At the rVV10 level, SrOCl [C2/m] shows a lowest zone-center optical phonon frequency (negative if imaginary) of 92.82 cm-1.
At the SevenNet-0 (machine-learned potential) level, CrNbC2 [P4/mmm] shows a highest Γ-point phonon frequency of the simulation cell of 526.9 cm-1 and an excess enthalpy over a mechanical mixture of Fm-3m NbC and Fm-3m CrC of 178.4 meV/atom.
According to PET-OMat-S (machine-learned potential), CuRhTi [C2/c] has a lowest zone-center optical phonon frequency (negative if imaginary) of 64.22 cm-1.
According to PET-MAD-S 1.6 (machine-learned potential), GaPbTlCl6 [P3] has a bulk modulus of 16 GPa.
At the TM level, Pt5CdAs [P4/mmm] shows a D(E) averaged from about 0.2 eV below to about 0.2 eV above E_F of 0.454 states/eV per atom.
According to MACE-MPA-0+D3(BJ) (machine-learned potential), AlAsSe3 [C2/m] (remark: without LO-TO splitting) has a highest optical phonon frequency at Γ of 334 cm-1.
According to BEEF-vdW, Hf3CO2 [I4/mmm] has a V/N of 12.3 Å³ per atom.
According to HSE06 hybrid DFT, TaTl2KO4 [Cm] (ε_biax = -1.5% in the (001) plane) has a computed bandgap of 3.82 eV.
According to SevenNet-l3i5 (machine-learned potential), SnZnCl6 [R-3] has a formation enthalpy of -0.93 eV atom⁻¹.
At the HSE06 hybrid DFT level, BaSrPt2Ni2 [Imm2] shows a D(E) averaged from about 0.4 eV below to about 0.4 eV above E_F of 0.375 states/eV per atom, a highest Γ-point phonon frequency of the simulation cell of 178.8 cm-1 and an excess enthalpy over a mechanical mixture of Imma SrPtNi and Imma BaPtNi of 14.46 meV/atom.
According to GGA-PBEsol, Al2SSe2 [Cc] has an average electronic part of the relative permittivity of 5.816 and an isotropically averaged refractive index n(λ → ∞) of 2.412.
At the HSE06 hybrid DFT level, PbZnCu2S4 [I-42m] (remark: doubtful) shows a computed bandgap of 0.29 eV.
At the HSE06 hybrid DFT level, Al2Ru5 [R-3m] (keeping the Fe5Al2 lattice) shows a D(E) averaged from about 0.2 eV below to about 0.2 eV above E_F of 0.409 states/eV per atom, a spin polarization near the Fermi level of 17.10 % and a maximum local spin moment of 1.587 μ_B.
Experiment gives BeSe (F-43m) a highest zone-centre phonon of 501 cm⁻¹ (film, Raman scattering). At the GFN1-xTB (tight binding) level, BeSe [P42/mnm] (+1% uniaxial strain along [001]) (remark: without LO-TO splitting) shows a highest optical phonon frequency at Γ of 606 cm-1.
At the GGA-PBEsol level, MgCu2SiSe4 [Pmn21] (remark: doubtful) shows a static relative permittivity of 10.3.
At the PET-OMat-S+D3(BJ) (machine-learned potential) level, Li2KSb [R3m] shows a bulk modulus of 19 GPa.
At the GGA-PBEsol level, SrAlF6 [Fm-3m] (+2.4% biaxial strain in the (001) plane) shows a V/N of 19.3 Å³ per atom.
According to HSE06 hybrid DFT, NbO [Pm-3m] (ε_biax = +1% in the (110) plane) has a lowest zone-center optical phonon frequency (negative if imaginary) of 123.0 cm-1.
According to rVV10, VHfSe3Te [P3m1] has a lowest zone-center optical phonon frequency (negative if imaginary) of 26.75 cm-1.
At the HSE06 hybrid DFT level, Zn2Cd3Se4Te [Cm] shows a unit cell dimension a of 22.14 Å, a lattice parameter b of 4.275 Å, a c lattice constant of 6.078 Å, a theoretical density of 5.470 g/cm³, an average nearest-neighbor distance ⟨d_NN⟩ of 2.554 Å and an interaxial angle β in the conventional cell of 105.8 deg.
According to MACE-MPA-0 (machine-learned potential), IrAgK2H6 [P-3m1] has a formation enthalpy of -0.32 eV atom⁻¹.
At the r²SCAN+rVV10 level, GeBi4Te7 [P-3m1] (+4.5% shear deformation between [1-100] and [0001]) (remark: without LO-TO splitting) shows a highest optical phonon frequency at Γ of 153 cm-1.
At the HSEsol level, Sn3Mo2Sb [Fmm2] shows a computed bandgap of 0.00 eV.
According to GGA-PBEsol, HgCs2GeSe4 [I-42m] (under uniaxial strain of -3.6% in the [110] direction, other dimensions fixed) has an elastic strain energy of 3.759 meV/atom and a stress along the uniaxial loading direction (positive for tension) of -1.103 GPa.